Compound & Space group & Theory & Calculated band gap [eV] & experiment \\
\hline
PbZrO₃ (lead zirconate) & Amm2 & HSE06 & 3.69 & - \\
FePt₈ & I4/mmm & r2SCAN & 0.00 & - \\
SnAs₄S₇ & P3̄m1 & HSE06+D3 & 0.72 & - \\
Lu₂(CN₂)₃ (lutetium carbodiimide) & R32 & DD-RSH-CAM with spin-orbit coupling & 6.31 & - \\
ZrSeS₂ & P2₁/m & r2SCAN+rVV10 & 0.87 & - \\
BaZnGeSe₄ & Ama2 & HSE06 & 2.41 & band gap 2.46 eV (powder) \\
LiScS₂ & R3̄m & r2SCAN & 1.87 & - \\
CaZnGe & P6₃/mmc & r2SCAN & 0.00 & - \\
Hg₃ZnS₄ & P4̄3m & HSE06 & 1.04 & - \\
MgCdTe₂ & I4̄2d & HSE06 & 2.38 & - \\
CaAs₂O₆ & P3̄1m & PBE0 & 6.60 & - \\
CuNbO3 & C2/m & HSEsol & 2.35 & band gap 2.0 eV (monoclinic) \\